Simulation summary

| Formula | Space group | System | experiment | Theory | Remark | Result |
|---|---|---|---|---|---|---|
| CdRh₅ | P4/mmm | - | - | optB86b-vdW | doubtful: it includes the strain energy of another functional's geometry | energy of formation 0.0 eV per atom |
| ordered Mg₂Ge₀.₅Si₀.₅O₄ | P3m1 | - | - | DFT (LDA) | - | energy of formation -3.0 eV per atom |
| HgF2 | Pnma | +3% uniaxial strain along [100], other dimensions held | - | DFT-r2SCAN | - | energy relative to the unstrained cell 4.768 meV/atom; uniaxial stress, positive in tension 3.807 GPa |
| ordered Cd₀.₆₂₅Zn₀.₃₇₅Se₀.₅Te₀.₅ | R3m | - | - | MACE-MPA-0 (machine-learned potential) | - | energy of formation -0.5 eV per atom |
| CdF₄Rb₂ | I4/mmm | +1.6% biaxial strain in the (001) plane, other dimensions held | - | DFT-r2SCAN | - | static permittivity 13 |
| Al₂GaN₃ | Immm | -0.75% biaxial strain in the (010) plane | Al2GaN3 (alloy, P63mc): band gap = 4.87 eV (film, optical transmittance and reflectance) | GW (G₀W₀@r²SCAN) | - | calculated band gap 4.4 eV |
| BrOSb | P4/nmm | - | - | HSE06+D3(BJ) | - | energy of formation -1.1 eV per atom |
| IrRuSnTi | I-4m2 | - | - | OFR2 | - | density of states within about 0.2 eV of the Fermi level 0.308 states/eV per atom; mean Fermi velocity 5.992 10⁵ m/s |
| O₅Ta₂ | Cmmm | +1.5% shear strain between [001] and [100] | unstrained O5Ta2 (phase not stated): band gap = 4.2 eV (300 K) | DFT-HSE06 | - | calculated band gap 3.7 eV |
| zinc-blende Si₀.₅Ge₀.₅ | - | - | - | rSCAN | - | volume 21 Å³ per atom |
| TaNbCN | Pmn21 | - | - | optB88-vdW | - | calculated band gap 0.0 eV |
| AgIrSn₄ | P4/mmm | - | - | DFT-HSE06 | - | calculated band gap 0.0 eV |
| GeMg₃S₈Zn₃ | C2/m | - | - | SevenNet-0 (machine-learned potential) | without LO-TO splitting | top optical phonon 302 cm⁻¹ |
| Ge₃HfO₁₂Sr₄ | P-1 | - | - | DFT-r2SCAN | - | lowest optical phonon at the zone centre (negative if imaginary) 58.63 cm⁻¹; mean electronic relative permittivity 4.093; long-wavelength refractive index (mean over directions) 2.023 |
| Rh₃V | P6₃/mmc | - | Rh3V (Pm-3m): volume = 13.66 Å³/atom (diffraction) | MACE-MPA-0 (machine-learned potential) | - | volume 14 Å³ per atom |
| ordered Cs₁.₅K₀.₅AuP | Pm | - | - | PET-OMat-S+D3(BJ) (machine-learned potential) | - | lowest optical phonon at the zone centre (negative if imaginary) 28.20 cm⁻¹ |
| B₇NP₆ | I-4m2 | - | - | PET-OMAD-S (machine-learned potential) | - | shear modulus (Hill average) 119.2 GPa; Young's modulus (Hill average) 292.0 GPa; elastic constant C11 378.4 GPa; elastic constant C12 44.47 GPa; elastic constant C13 97.86 GPa; elastic constant C33 352.3 GPa |
| CrTe₂ | Pa-3 | - | - | DFT (LDA) | - | density of states within about 0.4 eV of the Fermi level 0.713 states/eV per atom; spin polarisation near the Fermi level -1.65 %; largest spin moment on one atom 2.788 μB |
| CdPd | Pm-3m | on the lattice of PdIn | - | optB88-vdW | without LO-TO splitting | top optical phonon 141 cm⁻¹ |
| H₄La₂Te | R-3m | - | - | DFT-r2SCAN | doubtful | mean electron mass 0.76 electron masses |
| Ir₃Mo | Pm-3m | - | - | DFT-r2SCAN | - | density of states within about 0.2 eV of the Fermi level 0.761 states/eV per atom; mean Fermi velocity 4.820 10⁵ m/s; Drude plasma energy (mean over directions) 6.297 eV; resistivity times mean free path, ρλ (mean over directions) 7.439 10⁻¹⁶ Ω m² |
| RbScC2O6 | R-3 | - | - | DFT-r2SCAN | - | static permittivity 8 |
| OY₆ | P-31m | - | - | DFT-PBEsol | without LO-TO splitting | top optical phonon 300 cm⁻¹ |
| Hf₂Sn | Cmmm | - | - | PET-OMat-S (machine-learned potential) | - | energy of formation -0.3 eV per atom |